[PBE+D3(BJ)] As2 Ga2 In3 P3(11-20) (R3m, #160), thickness t = 8.2 Å: ionization potential = 5.10 eV
[PBE+D3(BJ)] As1 Hg2 I1(11-20) (R3m, #160), thickness t = 9.0 Å: ionization potential = 5.19 eV
[PBE] Cd3 S1 Se1 Te1(100) (Imm2, #44), thickness t = 6.6 Å: ionization potential = 5.37 eV
[PBE+D3(BJ)] Mo2 S6 W1 (Cm, #8), atomically thin sheet, thickness of 2 layers (remark: doubtful): ionization potential = 5.31 eV
[r2SCAN+rVV10] Sb4SeSTe4 (Pm), sheet, 2 layers (remark: doubtful): ionization potential = 4.96 eV
[LDA] Pt1 Se4 Sn1 (C2/m, #12), atomically thin sheet, thickness of 2 layers: ionization potential = 5.57 eV
[PBE] Sn3TeSSe4, sheet (remark: doubtful): ionization potential = 5.31 eV
[PBEsol] Al1 As2 Ga1(11-20) (P3m1, #156), thickness t = 6.0 Å: ionization potential = 5.41 eV
[LDA] alpha-germanium selenide, atomically thin sheet, thickness of 3 layers: ionization potential = 4.45 eV [expt.: GeSe (orthorhombic layered, Pnma): ionisation energy = 5.48 eV (XPS)]
[rVV10] Bi2 Ge1 Te4 (R3m, #160), atomically thin sheet, 1-layer-thick film (remark: doubtful): ionization potential = 4.77 eV
[LDA] PtPdS4 (P2/m), sheet, 1 layer: ionization potential = 6.24 eV
[PBE+D3] HAlO2 (Cmc21), sheet, 1 layer: ionization potential = 5.77 eV
[HSE06@PBE] NaBiO2 (C2/c), (001) surface, 9.6 Å film: ionization potential = 5.42 eV
[PBEsol] SnGeSe2 (Pmc21), sheet, 1 layer (remark: doubtful): ionization potential = 4.76 eV
[LDA] cesium oxide(11-20) (R-3m, #166), thickness t = 4.3 Å: ionization potential = 2.39 eV
[LDA] MoSeTe (P63mc), sheet, 1 layer (remark: doubtful): ionization potential = 5.66 eV